First-principles data

We ran PBE on rhombohedral Li2NbBiO6 in R-3, no. 148 (biaxial ε_∥ = -2%, (11-20) plane) and found that its calculated smallest direct gap is 1.874 eV.
We ran PBEsol on tetragonal GeSb2Te4 in I-4m2, no. 119 and found that its formation energy is -0.01 eV per atom. Experiment gives GeSb2Te4 (layered tetradymite-like, R-3m) a formation enthalpy of -79.14 kJ/mol, or -0.1172 eV/atom (298 K, silver-saturated, extrapolated from 455-505 K, EMF of galvanic cells).
We ran r2SCAN on cubic NaLaSn2O6 in Fm-3m, no. 225 (5 GPa) and found that its volume is 12.7 Å³ per atom.
When rhombohedral HgPtO2 in R-3m, no. 166 is calculated with MACE-MPA-0 (machine-learned potential), the formation energy is -0.19 eV per atom.
When cubic HfTa3C4 in Pm-3m, no. 221 (2.5 GPa) is calculated with PET-OMAD-S (machine-learned potential) (remark: without LO-TO splitting), the highest zone-center phonon is 667 cm⁻¹.
We ran HSEsol on trigonal W2Mo2Se3Te5 in P3m1, no. 156 and found that its calculated band gap is 1.01 eV.
We ran WC on monoclinic WGeSiO6 in P2, no. 3 and found that its calculated band gap is 3.11 eV.
When orthorhombic Ag2ZnSnTe4 in Ama2, no. 40 is calculated with PBEsol, the density of states within about 0.4 eV of the Fermi level is 0.373 states/eV per atom and the energy relative to the I-4 order is 57.39 meV/atom.
We ran PBE on rhombohedral In2GaAlSe6 in R3, no. 146 and found that its density is 5.495 g/cm³, its mean distance to the nearest neighbour is 2.620 Å, its lattice constant a is 6.784 Å and its lattice constant c is 18.20 Å.
We ran PBEsol on hexagonal ZrRuB in P-62m, no. 189 and found that its density of states within about 0.2 eV of the Fermi level is 0.264 states/eV per atom.
When Mn2SSe in C222 (+3.38% shear strain between [001] and [100]) is calculated with RPBE, the calculated band gap is 1.39 eV.
We ran r2SCAN on rhombohedral BVC2 in R3m, no. 160 and found that its density of states within about 0.2 eV of the Fermi level is 0.079 states/eV per atom.
We ran PBE+D3(BJ) on tetragonal Sr2CuO2I2 in I4/mmm, no. 139 (remark: doubtful) and found that its density of states within about 0.2 eV of the Fermi level is 0.150 states/eV per atom.
We ran PBE+U on orthorhombic NaCdNi2F7 in Imma, no. 74 and found that its largest spin moment on one atom is 1.840 μB.
We ran r2SCAN on hexagonal MoAl5 in P6322, no. 182 (ε_[0001] = -1%, uniaxial) and found that its volume is 15.0 Å³ per atom. When unstrained MoAl5 (P6322) is measured, the volume is 15.43 Å³/atom (diffraction).
We ran PBEsol on tetragonal MgCdS2 in P4/mmm, no. 123 and found that its lattice constant a is 3.755 Å, its lattice constant c is 5.316 Å, its density is 4.448 g/cm³ and its mean distance to the nearest neighbour is 2.656 Å.